DFT results

Our DFT code (r2SCAN, Freysoldt) run on threefold-coordinated F adjacent to Ti and La in polar HfO2 at Δμ(O) = −2 eV finished: depth of the first electron = 1.89 eV, relaxation energy of the first electron = 0.853 eV, binding energy = 0.655 eV
r2SCAN+rVV10 run on Cl6CoIr in F222, (001) facet, alternate slab termination, spin-restricted (remark: may be polar) finished: surface energy = 0.49 J/m²
r2SCAN run on MgNd2O6Ti in P21/m finished: volume = 12.0 Å³ per atom
r2SCAN run on InPoTh in P4/nmm finished: formation energy = -0.75 eV per atom
r2SCAN+rVV10, against HSE06's band edges run on monoclinic As2Se3 in P21/c, interstitial H finished: defect's deepest level, from the nearer band edge = 0.94 eV, defect's donor level, below the conduction-band bottom = 0.94 eV, interstitial hydrogen's acceptor level above the valence-band top = 1.06 eV
HSE06 run on KCa(N3)3 in R-3m finished: volume = 16.8 Å³ per atom
evGW0 from r2SCAN run on BrH3O in R3m finished: least direct gap by evGW0 = 7.84 eV
r2SCAN+D4 run on O4TeTh in P21/c finished: volume = 15.5 Å³ per atom
r2SCAN run on BaO6TeZr in P312 finished: volume = 16.2 Å³ per atom
r2SCAN run on Li19Na9O28Si7 in P1 finished: volume = 10.3 Å³ per atom
PBE run on CdPt2Sr2 in Immm finished: formation energy = -0.74 eV per atom
r2SCAN+rVV10 run on GaPZr in P4/nmm finished: formation energy = -0.86 eV per atom
VASP (PBEsol) run on GaAs doped to 10^17 atoms/cm³ with magnesium and to 10^15 atoms/cm³ with oxygen (grown at 800 °C, anion share 0.25) finished: log10 of the holes per cm³ = 17.04, log10 of the compensating charge per cm³ = 14.08, supersaturation = 0.730 eV
HSE06 run on Cu2HfI6 in P-3 finished: calculated least direct gap = 2.46 eV
r2SCAN+rVV10 run on Cu2GaLaSe4 in I-42m finished: density = 6.16 g/cm³, energy above competing phases = 91 meV/atom, cohesive energy = 4.25 eV/atom
r2SCAN+rVV10 run on Cl6LiMg2Na in C2/m finished: density = 2.22 g/cm³, energy above competing phases = 3 meV/atom, cohesive energy = 3.61 eV/atom
r2SCAN run on AlPdTm in Pnma finished: density = 8.78 g/cm³, energy above competing phases = -50 meV/atom, states at Fermi level = 0.39 per eV per atom
r2SCAN run on Be2ErSi2 in I4/mmm (remark: 4f moments left out) finished: magnetic moment = 0.00 μB per atom
r2SCAN+rVV10 run on ThTe in Fm-3m finished: volume = 31.2 Å³ per atom; vs observed: ThTe (Pm-3m): volume 27.96 Å³/atom (diffraction)
HSE06 run on LiSO3Cl in C2/m finished: calculated least direct gap = 6.44 eV
Our DFT code (r2SCAN) run on BP with 10^18.95 beryllium dopant atoms per cubic centimetre, synthesized at 1100 °C with the anion share set to 0.24 finished: log10 of the holes per cm³ = 18.77, acceptor level = 0.0727 eV, log10 of the solubility per cm³ = 19.48, supersaturation = -0.279 eV
HSE06 run on La2CrH6 in Fm-3m finished: calculated band gap = 0.29 eV
HSE06 run on NbO(AsO4) in C2 finished: calculated band gap = 4.68 eV
r2SCAN run on Cd2(SO4)(OH)2 in C2/c finished: volume = 11.8 Å³ per atom